Simulation summary

Calculations on Mg3CuS4 (P-6m2) with PBEsol (remark: doubtful) yield a DOS within ~0.2 eV of E$_F$ of 0.365 states/eV per atom and a maximum local spin moment of 0.365 μB.
With PBE, we obtain for HfTiNbN$_3$ (P3m1, No. 156) a DOS within ~0.2 eV of E$_F$ of 0.375 states/eV per atom.
With PBEsol, we obtain for NbMo$_2$ (P$\bar{3}$m1, No. 164) a DOS within ~0.2 eV of E$_F$ of 0.522 states/eV per atom, an avg. Fermi velocity v$_F$ of 8.088 10⁵ m/s, a shear modulus (VRH average) of 102.6 GPa, a Hill Young's modulus E$_H$ of 270.5 GPa, an elastic modulus C$_{11}$ of 378.4 GPa and an elastic modulus C$_{12}$ of 173.8 GPa.
With r2SCAN, we obtain for Sr2IrO4 (I4/mmm) (at 1.5 GPa) a DOS within ~0.2 eV of E$_F$ of 0.501 states/eV per atom.
With WC, we obtain for GaAlNSb (P-6m2) (remark: doubtful) a DOS within ~0.2 eV of E$_F$ of 0.231 states/eV per atom.
With optB88-vdW, we obtain for NbNiSi$_4$ (F222, No. 22) (at 2 GPa) a DOS within ~0.2 eV of E$_F$ of 0.732 states/eV per atom.
With r2SCAN, we obtain for Ni$_3$Pd (Pmmn, No. 59) (spins ferromagnetic) a DOS within ~0.2 eV of E$_F$ of 1.225 states/eV per atom, a spin polarisation of the electronic states near the Fermi level of -76.92 % and a maximum local spin moment of 0.838 μB.
Calculations on Y$_2$AlSi$_2$ (Immm, No. 71) (+1.5% biaxial strain in the (001) plane, other dimensions held) with r2SCAN yield a DOS within ~0.2 eV of E$_F$ of 0.454 states/eV per atom, an E$_{strain}$ of 5.824 meV per atom and a mean in-plane stress (negative in compression) of 2.978 GPa.
With PBE, we obtain for IrCuSbAs (P3m1, No. 156) a DOS within ~0.2 eV of E$_F$ of 0.653 states/eV per atom and an avg. Fermi velocity v$_F$ of 4.923 10⁵ m/s.
With LDA, we obtain for K$_2$InCoF$_6$ (Fm$\bar{3}$m, No. 225) a DOS within ~0.2 eV of E$_F$ of 0.885 states/eV per atom, a spin polarisation of the electronic states near the Fermi level of -92.71 % and a maximum local spin moment of 2.417 μB.
Calculations on MoCoSi (F-43m) with r2SCAN yield a DOS within ~0.2 eV of E$_F$ of 1.016 states/eV per atom, an avg. Fermi velocity v$_F$ of 1.955 10⁵ m/s, a spin polarisation of the electronic states near the Fermi level of 85.67 % and a maximum local spin moment of 0.504 μB.
With PBE, we obtain for InTaSb$_2$O (C2/m, No. 12) (at 12 GPa) (remark: doubtful) a DOS within ~0.2 eV of E$_F$ of 0.094 states/eV per atom.
With rSCAN, we obtain for MoSnS$_4$ (Cmmm, No. 65) a DOS within ~0.2 eV of E$_F$ of 0.453 states/eV per atom.
Calculations on A15 Zr$_3$Au (+1% biaxial strain in the (110) plane) with optB88-vdW yield a DOS within ~0.2 eV of E$_F$ of 1.134 states/eV per atom.
Calculations on zinc-blende SnGe (+1.5% shear strain between [110] and [001]) with PBE yield a DOS within ~0.2 eV of E$_F$ of 0.056 states/eV per atom, an E$_{strain}$ of 0.632 meV per atom and a shearing stress (τ) of 0.476 GPa.
Calculations on ZrN (P6$_3$/mmc, No. 194) (-2% uniaxial strain along [1-100]) with r2SCAN yield a DOS within ~0.2 eV of E$_F$ of 0.268 states/eV per atom, an E$_{strain}$ of 7.029 meV per atom and a uniaxial stress σ (positive in tension) of -9.140 GPa.
With PBEsol, we obtain for NiAs-type MoN (+1% biaxial strain in the (0001) plane) a DOS within ~0.2 eV of E$_F$ of 0.466 states/eV per atom, an avg. Fermi velocity v$_F$ of 6.933 10⁵ m/s, an E$_{strain}$ of 4.017 meV per atom and a mean in-plane stress (negative in compression) of 6.583 GPa.
With RPBE, we obtain for Ti$_2$W$_5$ (Fmmm, No. 69) (+1% uniaxial strain along [100]) a DOS within ~0.2 eV of E$_F$ of 0.835 states/eV per atom.
Calculations on Sn$_2$GePb (Pmm2, No. 25) (+2.4% shear strain between [010] and [001]) with PBEsol yield a DOS within ~0.2 eV of E$_F$ of 0.148 states/eV per atom, an E$_{strain}$ of 1.578 meV per atom and a shearing stress (τ) of 0.625 GPa.
Calculations on γ-Nb$_4$N$_3$ (I4/mmm, No. 139) (+2% biaxial strain in the (100) plane) with PBEsol yield a DOS within ~0.2 eV of E$_F$ of 0.416 states/eV per atom, an E$_{strain}$ of 20.01 meV per atom and a mean in-plane stress (negative in compression) of 13.17 GPa.
Calculations on RuAs (Pnma) (-1% uniaxial strain along [001]) with r2SCAN yield a DOS within ~0.2 eV of E$_F$ of 0.711 states/eV per atom, an E$_{strain}$ of 0.702 meV per atom and a uniaxial stress σ (positive in tension) of -1.378 GPa.
With TPSS, we obtain for Ta$_4$NbN$_5$ (P$\bar{6}$m2, No. 187) a DOS within ~0.2 eV of E$_F$ of 0.035 states/eV per atom.
Calculations on MgZnCu (Imma, No. 74) with PBE yield a DOS within ~0.2 eV of E$_F$ of 0.243 states/eV per atom.
With LDA, we obtain for Hg$_3$Sb (Pmm2, No. 25) (on the lattice of Ag3Sb) a DOS within ~0.2 eV of E$_F$ of 0.383 states/eV per atom and an avg. Fermi velocity v$_F$ of 10.17 10⁵ m/s.
Calculations on Cs$_2$Ba$_3$Sr$_3$ (R3m, No. 160) (-2% uniaxial strain along [0001]) with PBE yield a DOS within ~0.2 eV of E$_F$ of 1.673 states/eV per atom, an E$_{strain}$ of 1.645 meV per atom and a uniaxial stress σ (positive in tension) of -0.352 GPa.
Calculations on α-W2C (P-3m1) with r²SCAN+SOC yield a DOS within ~0.2 eV of E$_F$ of 0.463 states/eV per atom, an avg. Fermi velocity v$_F$ of 6.842 10⁵ m/s and an E − E(Pbcn) of 78.97 meV per atom.
With PBE, we obtain for KMnP (P4/nmm, No. 129) (+3% biaxial strain in the (001) plane, other dimensions held) (remark: not the ground state) a DOS within ~0.2 eV of E$_F$ of 0.859 states/eV per atom, a spin polarisation of the electronic states near the Fermi level of -55.19 %, a maximum local spin moment of 1.699 μB, an E$_{strain}$ of 10.90 meV per atom and a mean in-plane stress (negative in compression) of 2.170 GPa. In experiments on unstrained KMnP (P4/nmm), the ordered moment is 3.96 μB (powder, for Mn, 12 K, neutron diffraction).
With PBEsol, we obtain for WMo$_3$N$_4$ (P$\bar{3}$m1, No. 164) (-1.5% uniaxial strain along [0001]) a DOS within ~0.2 eV of E$_F$ of 0.359 states/eV per atom, an E$_{strain}$ of 5.337 meV per atom and a uniaxial stress σ (positive in tension) of -11.13 GPa.
Calculations on CuO (Cmce, No. 64) (+1.2% biaxial strain in the (001) plane) with r²SCAN+rVV10 yield a DOS within ~0.2 eV of E$_F$ of 0.639 states/eV per atom.
With PBEsol, we obtain for Sr$_2$RuNbO$_6$ (I4/m, No. 87) (-0.75% biaxial strain in the (001) plane) a DOS within ~0.2 eV of E$_F$ of 0.330 states/eV per atom, a spin polarisation of the electronic states near the Fermi level of -72.13 %, a maximum local spin moment of 0.749 μB, an E$_{strain}$ of 1.831 meV per atom and a mean in-plane stress (negative in compression) of -2.739 GPa.
Calculations on Ag3Pt (Pm-3m) (+2.25% biaxial strain in the (001) plane) with PBEsol (remark: doubtful) yield a DOS within ~0.2 eV of E$_F$ of 0.279 states/eV per atom.
Calculations on InAlNSb (R3m) (+3% shear strain between [0001] and [1-100]) with WC yield a DOS within ~0.2 eV of E$_F$ of 0.249 states/eV per atom, an E$_{strain}$ of 1.285 meV per atom and a shearing stress (τ) of 0.615 GPa.